DFT results

tetragonal MgTa4Rh5 in #123; HSE06 (remark: doubtful: it includes the strain energy of another functional's geometry); formation energy: -0.62 eV per atom
eta-AuSn4 in #68; PBEsol; formation energy: -0.13 eV per atom [lab value: AuSn4 (η, Aea2): formation enthalpy -38.7 kJ/mol (273 K)]
Cs2TeI4 in I4/mmm; r2SCAN; formation energy: -1.24 eV per atom
tetragonal Zr2AgAl in #139; MACE-MPA-0 (machine-learned potential); formation energy: -0.25 eV per atom
rhombohedral Ga2CrAlO6 in #146; r2SCAN; formation energy: -2.46 eV per atom
cubic TiNiCo6 in #225; OFR2 (remark: doubtful); formation energy: -0.07 eV per atom
monoclinic ZnN6 in #5; LDA (remark: doubtful: it includes the strain energy of another functional's geometry); formation energy: 0.13 eV per atom [lab value: ZnN6 (phase not stated): formation enthalpy 52 kcal/mol (298.15 K)]
VPd6Cu5 in Cmmm; PET-OMat-S (machine-learned potential); formation energy: -0.17 eV per atom
trigonal CsScCdBr6 in #149; PBEsol; formation energy: -1.61 eV per atom
tetragonal LaCr2P2 in #139; rev-vdW-DF2 (remark: doubtful: it includes the strain energy of another functional's geometry); formation energy: -0.81 eV per atom
rhombohedral Ag7In6 in #166; HSE06 (remark: doubtful: it includes the strain energy of another functional's geometry); formation energy: -0.03 eV per atom
orthorhombic SrPd2Bi in #33; r2SCAN; formation energy: -0.68 eV per atom
Ce3SnS8 in Pm-3m; MS1; formation energy: -1.30 eV per atom
tetragonal Rb3O4F in #139; SevenNet-l3i5 (machine-learned potential); formation energy: -1.31 eV per atom
Rh3Si in I4/mcm; r2SCAN; formation energy: -0.52 eV per atom
orthorhombic As2Se3 in #62; rev-vdW-DF2; formation energy: -0.10 eV per atom [lab value: As2Se3 (P21/c): formation enthalpy -86.11 kJ/mol, or -0.1785 eV/atom (powder, 298.15 K, fluorine combustion calorimetry)]
orthorhombic HfTi5NbN7 in #44; PBEsol; formation energy: -1.80 eV per atom
monoclinic Ag4SiGeS6 in #8; HSE06; formation energy: -0.38 eV per atom
orthorhombic Nb6Mo5Al in #71; r2SCAN; formation energy: -0.17 eV per atom
orthorhombic Cs2AgCuBrCl5 in #42; PBEsol; formation energy: -1.17 eV per atom
hexagonal Ta5MoN6 in #174; PBEsol; formation energy: -1.15 eV per atom
hexagonal MgPdGa in #189; vdW-DF-cx (remark: doubtful: it includes the strain energy of another functional's geometry); formation energy: -0.56 eV per atom
orthorhombic K2PdS2 in #55; HSE06; formation energy: -1.03 eV per atom
rhombohedral KBS2 in #167; PBEsol; formation energy: -0.87 eV per atom